Simulation summary

| Compound | Symmetry | Case | Functional | Mean atomic volume [Å3/atom] | experiment |
|---|---|---|---|---|---|
| tetragonal LaRh₂As₂ | P4/nmm | +0.75% biaxial strain in the (001) plane | DFT (PBE) | 19.1 | - |
| perovskite KMgH₃ | - | +0.75% biaxial strain in the (001) plane | PBE+D3 | 13.1 | unstrained KMgH3 (Pm-3m): volume = 13.04 Å³/atom (diffraction) |
| monoclinic CuCo₂InO₄ | C2/m | - | DFT (PBE) | 11.2 | - |
| monoclinic SnSiO₄ | P2 | +2.4% biaxial strain in the (100) plane | rigid-ion Morse (force field) | 15.2 | - |
| orthorhombic Ti₃Co₂NiSi₃ | Amm2 | +3% uniaxial strain along [100] | PET-OMat-S (machine-learned potential) | 13.2 | - |
| RuPtS4 | Cmmm | - | PET-OMat-S (machine-learned potential) | 18.2 | - |
| tetragonal ScSr₂VO₆ | P4/mmm | - | DFT (PBE) | 12.8 | - |
| MnCoPtNi | Imma | -3% biaxial strain in the (001) plane | DFT (PBEsol) | 11.6 | - |